Simulation summary

trigonal GaBP$_2$ (#156), (0001)-plane biaxial strain: +3%, cell clamped out of plane
functional: HSE12s
calculated direct band gap: 0.997 eV

alpha-elemental nitrogen (#205), pressure: 1 GPa
functional: DD-RSH-CAM
calculated direct band gap: 14.81 eV
measured: N2 (Pa-3): optical gap 8.5 eV (film, 6 K, VUV absorption)

tetragonal RbMgInF$_4$ (#107)
functional: HSE06
calculated direct band gap: 4.140 eV

rhombohedral CdZn$_4$S$_3$Te$_2$ (#160), pressure: 1 GPa
functional: HSE12s
calculated direct band gap: 1.355 eV